{"compound": "TiMo", "space_group": "P21/m", "method": "DFT (PBE)", "volume [Å³ per atom]": 16.1}
{"compound": "GeHfSi", "space_group": "F222", "method": "PET-OMat-S (machine-learned potential)", "volume [Å³ per atom]": 17.1}
{"compound": "NiAs-type IrSn", "method": "PET-OMat-S (machine-learned potential)", "volume [Å³ per atom]": 19.9, "experimental value": "volume 19.05 Å³/atom (diffraction)"}
{"compound": "CoMn3Ni2Pt2", "space_group": "C2/m", "method": "DFT (PBEsol)", "volume [Å³ per atom]": 12.5}